{"formula": "BPH6", "sg": "Pmn2_1", "xc": "r2SCAN+rVV10", "volume [Å³ per atom]": 10.2}
{"formula": "SnSiO4", "sg": "Cmcm", "xc": "DD-r2SCANH with spin-orbit coupling", "computed band gap [eV]": 5.41}
{"formula": "Sr11Sb10", "sg": "Immm", "xc": "r2SCAN+rVV10", "largest atomic moment [μB]": 0.18, "magnetisation [T]": 0.00, "size of the spin polarisation at Fermi level [%]": 0.00, "lead of parallel spins over the best other order [meV per magnetic atom]": -6.3}
{"formula": "Rb2WMoSb2O12", "sg": "P4_1", "case": "temperature: 300", "xc": "Boltzmann equation in PET-MAD, on a structure that the potential relaxed and DFT didn't", "mean lattice thermal conductivity at 300 K by the Boltzmann equation in a learned potential [W/(m K)]": 1.26, "lattice thermal conductivity in its best direction at 300 K by the Boltzmann equation in a learned potential [W/(m K)]": 1.38, "lattice thermal conductivity in its worst direction at 300 K by the Boltzmann equation in a learned potential [W/(m K)]": 1.20, "ratio of the best direction's lattice thermal conductivity to the worst's at 300 K by the Boltzmann equation in a learned potential": 1.15, "mean lattice thermal conductivity with one isotope of each element at 300 K by the Boltzmann equation in a learned potential [W/(m K)]": 1.26, "mean width of the phonons, as a share of their frequency, at 300 K by the Boltzmann equation in a learned potential [%]": 3.10}
{"formula": "MoO3", "sg": "Pbcn", "xc": "HSE06", "computed band gap [eV]": 2.69, "lab value": "MoO3 (orthorhombic alpha-MoO3, Pnma): band gap 3.2 eV"}
{"formula": "NiTh2Te6", "sg": "Pm", "xc": "r2SCAN", "volume [Å³ per atom]": 31.1}
{"formula": "Ti5Ge2Si", "sg": "I4/mcm", "xc": "r2SCAN", "bulk modulus [GPa]": 145}
{"formula": "AgGa3Sb2Te2", "sg": "P-4m2", "case": "temperature: 300", "xc": "r2SCAN+rVV10", "lattice thermal conductivity along c at 300 K by the Boltzmann equation in r2SCAN [W/(m K)]": 1.38}